Calculated properties

Measurements on Mg0.5Zn0.5O (alloy, P63mc) find a band gap of 4.5 eV (film). When ordered Mg0.5Zn0.5O [Pmn21] (+1% biaxial strain in the (001) plane) is calculated with HSE06@PBE, the calculated minimum direct band gap is 3.504 eV.
We ran MACE-MPA-0 (machine-learned potential) on Ru2Pd5Ge2Si2 [P3m1] (remark: without LO-TO splitting) and found that its ω_max(Γ) is 292 cm⁻¹.